Simulation summary

Ti2CsP2 (I4/mmm, No. 139); PET-OMat-S (machine-learned potential); compression modulus 31 GPa
zincblende SiGe, +1% [111] uniaxial strain; PET-OMAD-S (machine-learned potential); strain-induced change in total energy 1.046 meV/atom; applied uniaxial stress (σ > 0 for tension) 1.487 GPa
Cu2GePBi (P4mm, No. 99); PBE; heat of formation 0.13 eV atom⁻¹
ScNbMo2Fe2 (Imm2); PBE; heat of formation -0.01 eV atom⁻¹
ZrGeN2 (R-3m, No. 166); PET-OMat-S (machine-learned potential); cell volume per atom 13.2 Å³/atom
InP (P63/mmc, No. 194); PBE; average DOS within approximately ±0.2 eV of the Fermi level 0.365 states/eV per atom; mean magnitude of the group velocity on the Fermi surface 6.564 10⁵ m/s; ΔE relative to the ZB phase 304.5 meV/atom
ZnCdSeTe (P3m1, No. 156), +1.6% [11-20] uniaxial strain; PET-OMAD-S (machine-learned potential); minimum optical phonon frequency ω_min at the Γ point (imaginary modes negative) 35.76 cm⁻¹
zincblende AlP, under uniaxial strain of -4.5% in the [110] direction, other dimensions fixed; PBEsol; static relative permittivity 10.3; vs measured: unstrained AlP (zincblende, F-43m): static permittivity = 9.8 (298 K)
ZnMg3O4 (Cmmm, No. 65); rigid-ion Morse (force field); cell volume per atom 9.4 Å³/atom
SnGeO4 (Cmmm), +3.6% shear strain between [001] and [010]; PBEsol; average nearest-neighbor distance 1.920 Å; shortest O–X distance (X in the first shell) 1.883 Å; longest center-to-vertex distance in the O coordination polyhedron 2.080 Å
VNb3Ti2N6 (P3m1, No. 156); PET-OMat-S (machine-learned potential); cell volume per atom 10.2 Å³/atom
high quartz (SiO2); PBE; ΔE relative to P3221 2.22 meV/atom
Pb2ZrNbO6 (P4/mmm), +3% uniaxial strain along [001]; PW91; average DOS within approximately ±0.2 eV of the Fermi level 0.340 states/eV per atom
ZrMoS4 (Cmmm, No. 65), pressure: 2 GPa; r²SCAN; lattice parameter a 8.450 Å; b lattice parameter 8.527 Å; cell parameter along the c axis 3.429 Å; mass density 4.239 g/cm^3; average nearest-neighbor distance 2.417 Å; shortest Mo–X distance (X in the first shell) 2.386 Å
ZnCdTe2 (Cm, No. 8), -3% biaxial strain parallel to (001); HSE06@PBE; calculated band gap Eg 1.63 eV
Sc3TiN4 (Pm-3m); LDA; heat of formation -2.28 eV atom⁻¹
TaSiC2 (P3m1, No. 156); MACE-MPA-0 (machine-learned potential); compression modulus 169 GPa
ZnMgO2 (Cm, No. 8), pressure: 6 GPa; mBJ; electron effective mass 0.40 mₑ
CuNiMn2 (R3m, No. 160), under +3.6% shear between [0001] and [11-20]; r²SCAN+rVV10; average DOS within approximately ±0.2 eV of the Fermi level 1.188 states/eV per atom; mean magnitude of the group velocity on the Fermi surface 2.475 10⁵ m/s
B31 NiSi, +3% biaxial strain parallel to (001); WC; average DOS within approximately ±0.2 eV of the Fermi level 0.269 states/eV per atom
SnHfO4 (P-4m2, No. 115); GW (G0W0 from PBE); calculated band gap Eg 3.16 eV
Mo3Al8 (C2/m), -3% uniaxial strain along [010]; LDA; calculated band gap Eg 0.00 eV
Bi2S3 (R-3m); r²SCAN+D3(BJ); cell volume per atom 26.1 Å³/atom; vs measured: Bi2S3 (Pnma): volume = 25.11 Å³/atom (diffraction)
CuPt-ordered GaInSb2, +1.5% biaxial strain parallel to (0001); PBEsol (remark: without LO-TO splitting); ω_max(Γ) 200 cm⁻¹